Computed values

| Compound | Space group | Case | Functional | Result | experiment |
|---|---|---|---|---|---|
| Ge2NiTi | Pmn2_1, no. 31 | (001) plane strained biaxially by -0.75% | r2SCAN | lattice parameter a 3.830 angstrom; unit cell dimension b 5.876 angstrom; c-axis lattice parameter 5.183 angstrom; density 7.169 g/cm3; mean nearest-neighbour (NN) spacing 2.433 angstrom; shortest Ni–neighbor distance in the first coordination shell 2.386 angstrom | - |
| Mn2Ta | P6_3/mmc, no. 194 | - | WC | mean density of states in a window of roughly ±0.4 eV centred on EF 1.408 states/eV per atom | - |
| HfSi4Ti2V | Pmm2, no. 25 | - | RPBE | mean density of states in a window of roughly ±0.2 eV centred on EF 0.546 states/eV per atom | - |
| Ba2Br2O | Ibam, no. 72 | using the Ba2OI2 cell parameters | PBE0@PBE | calculated smallest valence-to-conduction band gap at the same k-point 5.407 eV | - |
| Sc2InGaO6 | P-6m2 | - | PBE | mean atomic volume 12.3 Å^3/atom | - |
| AlGePt6 | P4/mmm, no. 123 | under an applied pressure of 1.5 GPa | PBE | mean density of states in a window of roughly ±0.2 eV centred on EF 0.465 states/eV per atom | - |
| AlAsBSb | P3m1, no. 156 | - | PBE+D4 | E_f 0.09 eV per atom | - |
| FeO3Sb | R3m, no. 160 | +1.5% [0001] uniaxial strain | PBE | mean atomic volume 13.6 Å^3/atom | - |
| IK | - | freestanding sheet, using the TlI cell parameters | HSEsol | ionization energy 6.57 eV | - |
| PbSiGe2 | P3m1 | - | PET-MAD-S 1.6 (machine-learned potential) | mean atomic volume 26.8 Å^3/atom | - |
| CdNiO4Zn2 | Amm2, no. 38 | - | PET-OMat-S (machine-learned potential) | bulk modulus B 103 GPa | - |
| wurtzite SiGe | P63mc | +2.4% biaxial strain in the (0001) plane | Tersoff (force field) | mean atomic volume 22.1 Å^3/atom | - |
| tetragonal PbTiO3 | P4mm | +1.6% uniaxial strain along [110], other dimensions held | PBEsol | wavenumber of the lowest-lying optical phonon at the Brillouin zone centre (negative if imaginary) 82.62 cm^-1 | - |
| GdK3O8P2 | P2_1/m, no. 11 | - | PBE+U | mean atomic volume 14.7 Å^3/atom | volume 14.06 Å³/atom (293 K, diffraction) |
| MoSSe | P-6m2, no. 187 | (0001) plane strained biaxially by +0.75% | LDA | hole conductivity effective mass (directional harmonic mean) 0.774 m₀ | - |
| CaGaO6SrTa | I-4, no. 82 | (001) plane strained biaxially by +2.4% | PBEsol | E_strain 10.24 meV per atom; mean in-plane normal stress in the tension-positive convention 5.795 GPa | - |